AM05 run on LiCo2Si (space group Fm-3m), on the lattice of LiRh2Si finished: D(E) averaged from about 0.2 eV below to about 0.2 eV above EF = 0.826 states/eV per atom, average band velocity magnitude at EF = 2.966 10⁵ m/s, largest atomic spin magnetic moment = 0.000 Bohr magnetons
DFT (PBEsol) run on Mo5Pt (space group Cmmm, #65) finished: D(E) averaged from about 0.2 eV below to about 0.2 eV above EF = 0.971 states/eV per atom, Hill-averaged shear modulus GH = 78.04 GPa, VRH Young's modulus = 214.2 GPa, isotropically averaged Drude plasma energy = 5.027 eV, directionally averaged resistivity–mean free path product = 8.445 10⁻¹⁶ Ω m², Poisson's ratio (Hill) = 0.373
DFT (PBEsol) run on TaWGe2 (space group Pm, #6) finished: D(E) averaged from about 0.2 eV below to about 0.2 eV above EF = 0.522 states/eV per atom, average band velocity magnitude at EF = 5.023 10⁵ m/s, Hill-averaged shear modulus GH = 56.90 GPa, VRH Young's modulus = 155.0 GPa, isotropically averaged Drude plasma energy = 5.166 eV, directionally averaged resistivity–mean free path product = 10.92 10⁻¹⁶ Ω m²
DFT (LDA) run on LaAgZn2 (space group Fm-3m) finished: D(E) averaged from about 0.2 eV below to about 0.2 eV above EF = 0.373 states/eV per atom, average band velocity magnitude at EF = 4.953 10⁵ m/s
DFT (PBEsol) run on Nb2GaC MAX phase (space group P63/mmc), +1.6% biaxial strain in the (10-10) plane finished: D(E) averaged from about 0.2 eV below to about 0.2 eV above EF = 0.441 states/eV per atom, strain energy = 8.111 meV per atom, mean in-plane stress σ∥ (positive = tensile) = 5.558 GPa
DFT (r2SCAN) run on Ir4Ga3Al (space group P4/mmm) finished: D(E) averaged from about 0.2 eV below to about 0.2 eV above EF = 0.344 states/eV per atom
hybrid DFT (HSE06) run on BaV2P2 (space group I4/mmm, #139) finished: D(E) averaged from about 0.2 eV below to about 0.2 eV above EF = 0.429 states/eV per atom
revTPSS run on Nb3As (space group Pm-3n) (remark: doubtful) finished: D(E) averaged from about 0.2 eV below to about 0.2 eV above EF = 0.548 states/eV per atom
DFT (r2SCAN) run on L12 TaRh3, -1.2% [110] uniaxial strain finished: D(E) averaged from about 0.2 eV below to about 0.2 eV above EF = 0.483 states/eV per atom, average band velocity magnitude at EF = 5.641 10⁵ m/s, strain energy = 2.976 meV per atom, uniaxial stress σ (positive in tension) = -5.620 GPa
HISS run on ordered Hf0.5Ti0.5Ir2Zn (space group P4/mmm, #123) finished: D(E) averaged from about 0.2 eV below to about 0.2 eV above EF = 0.045 states/eV per atom
hybrid DFT (HSE06) run on ZnSiAs2 (space group R3m, #160), under an applied pressure of 4.5 GPa finished: D(E) averaged from about 0.2 eV below to about 0.2 eV above EF = 0.041 states/eV per atom
TM run on Bi2O2Te (space group I4/mmm, #139), +1% [001] uniaxial strain finished: D(E) averaged from about 0.2 eV below to about 0.2 eV above EF = 0.045 states/eV per atom, strain energy = 0.385 meV per atom, uniaxial stress σ (positive in tension) = 0.800 GPa
DFT (r2SCAN) run on Li2AuCu3 (space group P4/mmm, #123), fixed Pd2AuCu3 cell finished: D(E) averaged from about 0.2 eV below to about 0.2 eV above EF = 0.297 states/eV per atom
hybrid DFT (HSE06) run on ScPtPd2 (space group P4/mmm), at 10 GPa finished: D(E) averaged from about 0.2 eV below to about 0.2 eV above EF = 0.398 states/eV per atom, average band velocity magnitude at EF = 5.921 10⁵ m/s
hybrid DFT (HSE06) run on Y2CoRu3P4 (space group C222) finished: D(E) averaged from about 0.2 eV below to about 0.2 eV above EF = 0.241 states/eV per atom
hybrid DFT (HSE06) run on HfIr2Ga (space group I4/mmm, #139), -1.6% (001) biaxial strain finished: D(E) averaged from about 0.2 eV below to about 0.2 eV above EF = 0.191 states/eV per atom, average band velocity magnitude at EF = 10.56 10⁵ m/s, strain energy = 9.105 meV per atom, mean in-plane stress σ∥ (positive = tensile) = -5.906 GPa
DFT (PBEsol) run on Ta2Ru2VN5 (space group P-6m2, #187) finished: D(E) averaged from about 0.2 eV below to about 0.2 eV above EF = 0.633 states/eV per atom
BEEF-vdW run on MoIr2Ga (space group P4/mmm, #123) finished: D(E) averaged from about 0.2 eV below to about 0.2 eV above EF = 0.452 states/eV per atom, average band velocity magnitude at EF = 5.531 10⁵ m/s
OFR2 run on ZrSeTe (space group P-3m1, #164) finished: D(E) averaged from about 0.2 eV below to about 0.2 eV above EF = 0.167 states/eV per atom
optB86b-vdW run on Pt3Ag (space group I4/mmm) finished: D(E) averaged from about 0.2 eV below to about 0.2 eV above EF = 1.328 states/eV per atom, average band velocity magnitude at EF = 2.739 10⁵ m/s
hybrid DFT (HSE06) run on Hf4ON (space group Cmmm, #65), fixed Hf4CN cell finished: D(E) averaged from about 0.2 eV below to about 0.2 eV above EF = 0.333 states/eV per atom
DFT (r2SCAN) run on WMoRu5Cu (space group Amm2, #38) finished: D(E) averaged from about 0.2 eV below to about 0.2 eV above EF = 0.757 states/eV per atom
hybrid DFT (HSE06) run on SrGa3Si (space group I4mm, #107) (remark: doubtful) finished: D(E) averaged from about 0.2 eV below to about 0.2 eV above EF = 0.200 states/eV per atom
BEEF-vdW run on Fe3Ge (space group Fm-3m, #225), +2.4% [111] uniaxial strain, lateral dimensions fixed finished: D(E) averaged from about 0.2 eV below to about 0.2 eV above EF = 0.869 states/eV per atom, average band velocity magnitude at EF = 3.257 10⁵ m/s, spin polarisation in the vicinity of the Fermi level = -31.85 %, largest atomic spin magnetic moment = 2.544 Bohr magnetons, strain energy = 6.316 meV per atom, uniaxial stress σ (positive in tension) = 6.811 GPa; vs measured: unstrained Fe3Ge (Pm-3m): ordered moment = 2.2 μB (for Fe, by magnetisation measurements)
DFT (PBEsol) run on ordered Rh2Ga0.5Al0.5Sn (space group Pmmm, #47) finished: D(E) averaged from about 0.2 eV below to about 0.2 eV above EF = 0.361 states/eV per atom, Hill-averaged shear modulus GH = 59.80 GPa, VRH Young's modulus = 162.2 GPa, Poisson's ratio (Hill) = 0.356, aggregate compressional wave velocity VP = 5.101 km/s, shear sound speed (polycrystalline) = 2.413 km/s
r2SCAN+rVV10 run on Ta5Fe (space group P4/mmm, #123), (100) biaxial strain, ε∥ = +2.4%, ε⊥ = 0 finished: D(E) averaged from about 0.2 eV below to about 0.2 eV above EF = 0.900 states/eV per atom, spin polarisation in the vicinity of the Fermi level = 5.54 %, largest atomic spin magnetic moment = 1.855 Bohr magnetons, strain energy = 25.73 meV per atom, mean in-plane stress σ∥ (positive = tensile) = 9.643 GPa
OFR2 run on VNi2Al (space group Fm-3m) finished: D(E) averaged from about 0.2 eV below to about 0.2 eV above EF = 0.877 states/eV per atom, average band velocity magnitude at EF = 2.390 10⁵ m/s
DFT (LDA) run on Cu2VTeS3 (space group Cm, #8) finished: D(E) averaged from about 0.2 eV below to about 0.2 eV above EF = 0.554 states/eV per atom
hybrid DFT (HSE06) run on Zr3V2CN4 (space group P3m1, #156) finished: D(E) averaged from about 0.2 eV below to about 0.2 eV above EF = 0.165 states/eV per atom, spin polarisation in the vicinity of the Fermi level = 34.18 %, largest atomic spin magnetic moment = 0.842 Bohr magnetons
r2SCAN+SOC run on AuGa5 (space group P-62m, #189) finished: D(E) averaged from about 0.2 eV below to about 0.2 eV above EF = 0.335 states/eV per atom
DFT (PBEsol) run on SrScAu2Ga2 (space group P-3m1, #164), fixed SrYAu2Ga2 cell finished: D(E) averaged from about 0.2 eV below to about 0.2 eV above EF = 0.469 states/eV per atom
DFT (LDA) run on AgIr2Cu (space group P4/mmm), on the lattice of RuIr2Cu finished: D(E) averaged from about 0.2 eV below to about 0.2 eV above EF = 1.448 states/eV per atom, average band velocity magnitude at EF = 3.226 10⁵ m/s